Computed values

Within r2SCAN, La₂Ni₄GaAs₃ in P4̄m2 (remark: metallic, and in good metals electrons carry most of the heat) is found to have a bulk over shear modulus of 2.10, a longitudinal sound speed of 5.04 km/s, a transverse sound speed of 2.72 km/s, a mean sound speed of 3.04 km/s, a Debye temperature of 352 K and a minimum lattice thermal conductivity of 0.89 W/(m K).
Within r2SCAN, Sc4SnN3 in P63/mmc (remark: metallic, and in good metals electrons carry most of the heat) is found to have a bulk over shear modulus of 1.37, a longitudinal sound speed of 7.69 km/s, a transverse sound speed of 4.68 km/s, a mean sound speed of 5.17 km/s, a Debye temperature of 637 K and a minimum lattice thermal conductivity of 1.6 W/(m K).
V₂WIr₃ in P4/mmm was studied in r2SCAN (remark: metallic, and in good metals electrons carry most of the heat), where its bulk over shear modulus equals 2.05, its longitudinal sound speed equals 5.54 km/s, its transverse sound speed equals 3.01 km/s, its mean sound speed equals 3.36 km/s, its Debye temperature equals 415 K and its minimum lattice thermal conductivity equals 1.1 W/(m K).
Within r2SCAN, Mn₃VS₆ in R3 (remark: metallic, and in good metals electrons carry most of the heat) is found to have a bulk over shear modulus of 2.40, a longitudinal sound speed of 6.07 km/s, a transverse sound speed of 3.14 km/s, a mean sound speed of 3.52 km/s, a Debye temperature of 401 K and a minimum lattice thermal conductivity of 1.0 W/(m K).
Within r²SCAN+rVV10, 4Ha-TaSe₂ (remark: metallic, and in good metals electrons carry most of the heat) is found to have a bulk over shear modulus of 1.65, a longitudinal sound speed of 3.17 km/s, a transverse sound speed of 1.83 km/s, a mean sound speed of 2.03 km/s, a Debye temperature of 215 K and a minimum lattice thermal conductivity of 0.48 W/(m K). When TaSe2 (1T, commensurate CDW (star-of-David), triclinic AC stacking, P-1) is measured, the Debye temperature is 206 K (single crystal, calorimetric, specific heat).
Sc₂PdAl₃ in R3̄m was studied in r2SCAN (remark: metallic, and in good metals electrons carry most of the heat), where its bulk over shear modulus equals 1.54, its longitudinal sound speed equals 6.83 km/s, its transverse sound speed equals 4.02 km/s, its mean sound speed equals 4.46 km/s, its Debye temperature equals 512 K and its minimum lattice thermal conductivity equals 1.2 W/(m K).
YbCN₃H₃ in P6₃/m was studied in r2SCAN, where its bulk over shear modulus equals 1.74, its longitudinal sound speed equals 3.90 km/s, its transverse sound speed equals 2.23 km/s, its mean sound speed equals 2.47 km/s, its Debye temperature equals 341 K and its minimum lattice thermal conductivity equals 1.0 W/(m K).
Within r2SCAN, La4SiN2 in Cmcm (remark: metallic, and in good metals electrons carry most of the heat) is found to have a bulk over shear modulus of 2.10, a longitudinal sound speed of 4.47 km/s, a transverse sound speed of 2.41 km/s, a mean sound speed of 2.69 km/s, a Debye temperature of 282 K and a minimum lattice thermal conductivity of 0.64 W/(m K).
Within r2SCAN, Co₂IrSb₆ in P3̄1m (remark: metallic, and in good metals electrons carry most of the heat) is found to have a bulk over shear modulus of 1.81, a longitudinal sound speed of 4.52 km/s, a transverse sound speed of 2.55 km/s, a mean sound speed of 2.84 km/s, a Debye temperature of 304 K and a minimum lattice thermal conductivity of 0.69 W/(m K).
Within r2SCAN, La₂Rh₄SnAs₃ in P4̄m2 (remark: metallic, and in good metals electrons carry most of the heat) is found to have a bulk over shear modulus of 3.52, a longitudinal sound speed of 4.60 km/s, a transverse sound speed of 2.09 km/s, a mean sound speed of 2.35 km/s, a Debye temperature of 261 K and a minimum lattice thermal conductivity of 0.68 W/(m K).
Within r²SCAN+U, MgTi₂₃O₄₀ in Cm is found to have a bulk over shear modulus of 2.60, a longitudinal sound speed of 8.36 km/s, a transverse sound speed of 4.22 km/s, a mean sound speed of 4.73 km/s, a Debye temperature of 618 K and a minimum lattice thermal conductivity of 1.8 W/(m K).
C₃H₃CuN₂ in P2₁/c was studied in r²SCAN+rVV10, where its bulk over shear modulus equals 4.03, its longitudinal sound speed equals 3.20 km/s, its transverse sound speed equals 1.38 km/s, its mean sound speed equals 1.56 km/s, its Debye temperature equals 202 K and its minimum lattice thermal conductivity equals 0.62 W/(m K).
Within r2SCAN, MnPt7Ge2 in I4/mmm (remark: metallic, and in good metals electrons carry most of the heat) is found to have a bulk over shear modulus of 3.30, a longitudinal sound speed of 4.22 km/s, a transverse sound speed of 1.96 km/s, a mean sound speed of 2.21 km/s, a Debye temperature of 261 K and a minimum lattice thermal conductivity of 0.71 W/(m K).
Within r2SCAN, SrZnOSe in Cmc2₁ is found to have a bulk over shear modulus of 2.09, a longitudinal sound speed of 4.55 km/s, a transverse sound speed of 2.46 km/s, a mean sound speed of 2.74 km/s, a Debye temperature of 296 K and a minimum lattice thermal conductivity of 0.69 W/(m K).
Within r2SCAN, RhPdAuSn in Pmmm (remark: metallic, and in good metals electrons carry most of the heat) is found to have a bulk over shear modulus of 3.06, a longitudinal sound speed of 4.32 km/s, a transverse sound speed of 2.06 km/s, a mean sound speed of 2.32 km/s, a Debye temperature of 272 K and a minimum lattice thermal conductivity of 0.73 W/(m K).
ZrCuAgAl in F4̄3m was studied in r2SCAN (remark: metallic, and in good metals electrons carry most of the heat), where its bulk over shear modulus equals 3.68, its longitudinal sound speed equals 4.97 km/s, its transverse sound speed equals 2.22 km/s, its mean sound speed equals 2.50 km/s, its Debye temperature equals 293 K and its minimum lattice thermal conductivity equals 0.81 W/(m K).
BaCaZn in Cmcm was studied in r²SCAN+rVV10 (remark: metallic, and in good metals electrons carry most of the heat), where its bulk over shear modulus equals 1.63, its longitudinal sound speed equals 2.95 km/s, its transverse sound speed equals 1.71 km/s, its mean sound speed equals 1.90 km/s, its Debye temperature equals 168 K and its minimum lattice thermal conductivity equals 0.31 W/(m K).
Within r²SCAN+U, La₃CeO₆ in R3̄ is found to have a bulk over shear modulus of 2.80, a longitudinal sound speed of 5.44 km/s, a transverse sound speed of 2.67 km/s, a mean sound speed of 3.00 km/s, a Debye temperature of 339 K and a minimum lattice thermal conductivity of 0.86 W/(m K).
Within r2SCAN, CaCu₂GaS₄ in I4̄2m (remark: metallic, and in good metals electrons carry most of the heat) is found to have a bulk over shear modulus of 2.46, a longitudinal sound speed of 5.00 km/s, a transverse sound speed of 2.57 km/s, a mean sound speed of 2.88 km/s, a Debye temperature of 322 K and a minimum lattice thermal conductivity of 0.80 W/(m K).
Within r²SCAN+rVV10, alpha-AuSe in C2/m (remark: metallic, and in good metals electrons carry most of the heat) is found to have a bulk over shear modulus of 2.53, a longitudinal sound speed of 2.43 km/s, a transverse sound speed of 1.23 km/s, a mean sound speed of 1.38 km/s, a Debye temperature of 144 K and a minimum lattice thermal conductivity of 0.33 W/(m K).
Within r2SCAN, tetragonal BaO₂ in I4/mmm is found to have a bulk over shear modulus of 1.94, a longitudinal sound speed of 4.81 km/s, a transverse sound speed of 2.66 km/s, a mean sound speed of 2.96 km/s, a Debye temperature of 346 K and a minimum lattice thermal conductivity of 0.87 W/(m K).
C₂H₆MnO₆ in P2₁/c was studied in r²SCAN+U+rVV10, where its bulk over shear modulus equals 2.25, its longitudinal sound speed equals 4.37 km/s, its transverse sound speed equals 2.31 km/s, its mean sound speed equals 2.58 km/s, its Debye temperature equals 360 K and its minimum lattice thermal conductivity equals 1.1 W/(m K).
La₂AgSn in P2₁/m was studied in r2SCAN (remark: metallic, and in good metals electrons carry most of the heat), where its bulk over shear modulus equals 2.15, its longitudinal sound speed equals 3.56 km/s, its transverse sound speed equals 1.91 km/s, its mean sound speed equals 2.13 km/s, its Debye temperature equals 202 K and its minimum lattice thermal conductivity equals 0.42 W/(m K).
Within r2SCAN, Ca2LaPt2 in P21/m (remark: metallic, and in good metals electrons carry most of the heat) is found to have a bulk over shear modulus of 2.59, a longitudinal sound speed of 3.34 km/s, a transverse sound speed of 1.69 km/s, a mean sound speed of 1.89 km/s, a Debye temperature of 186 K and a minimum lattice thermal conductivity of 0.41 W/(m K).